Q: What does DFT (PBE) give for Ti2SeS [P-6m2, No. 187]?
A: The density of states within about 0.2 eV of the Fermi level is 0.595 states/eV per atom and the mean Fermi velocity is 2.364 10⁵ m/s.

Task: estimate the DFT (PBEsol) result for ZrZn3 [Fm-3m, No. 225].
Answer: theoretical band gap 0.00 eV

Q: What does DFT (PBEsol) give for Ba2NbTiO6 [P4/mmm, No. 123]?
A: The volume is 13.0 Å³/atom.

Q: What does DFT (PBE) give for LiPb2O6I [Fm-3m, No. 225] (+3% equibiaxial strain in (111), other strain components zero)?
A: The electron effective mass is 0.90 m_e.

Q: What does DFT (PBE) give for GeSi9 [R3m, No. 160]?
A: The lowest optical phonon at the zone centre (negative if imaginary) is 69.56 cm⁻¹.

Q: What does SevenNet-0 (machine-learned potential) give for AuPb2Ge2 [Aea2, No. 41]?
A: The volume is 24.9 Å³/atom.

Task: estimate the rigid-ion Morse (force field) result for MgZnO2 [P3m1] (+1.5% biaxial strain in the (11-20) plane, other dimensions held).
Answer: energy relative to the unstrained cell 4.511 meV/atom and mean in-plane stress, positive in tension 3.929 GPa

Task: estimate the PET-OMAD-S (machine-learned potential) result for SnPb4Ge5 [I-4, No. 82].
Answer: shear modulus (Hill average) 14.60 GPa, Young's modulus (Hill average) 39.32 GPa, elastic constant C11 58.44 GPa, elastic constant C12 32.98 GPa, elastic constant C13 37.04 GPa and elastic constant C33 54.38 GPa

As measured, SrVO3 (Pm-3m) has a volume of 11.35 Å³/atom (diffraction).
Task: estimate the r2SCAN meta-GGA result for cubic SrVO3 [Pm-3m, No. 221] (ferromagnetically ordered) (remark: doubtful).
Answer: volume 11.4 Å³/atom

Q: What does DFT-LDA give for SrSbP [P4/nmm] (+2.4% biaxial strain in the (001) plane) (remark: doubtful: the k-mesh, or the interpolation on it, may be too coarse)?
A: The density of states within about 0.2 eV of the Fermi level is 0.111 states/eV per atom.

As measured, In6WO12 (R-3) has a = 9.494, c = 8.952 Å.
Q: What does r2SCAN meta-GGA give for In6WO12 [R-3, No. 148]?
A: The lattice constant a is 9.536 Å, the lattice constant c is 8.973 Å, the density is 7.506 g/cm³, the mean distance to the nearest neighbour is 2.024 Å, the shortest distance from In to its first shell of neighbours is 2.077 Å and the longest distance from In to its first shell of neighbours is 2.296 Å.

Task: estimate the DFT (PBEsol) result for Sn2Si3 [R-3m, No. 166].
Answer: density 4.190 g/cm³, mean distance to the nearest neighbour 2.506 Å, lattice constant a 4.160 Å, lattice constant c 51.04 Å and mean distance from the Sn site to its 4 nearest neighbours 2.575 Å